First-principles data

1. Mg₂Si (No. 225): N12 formation energy from the elements -0.1 eV per atom; vs lab value: formation enthalpy -67 kJ/mol, or -0.23 eV/atom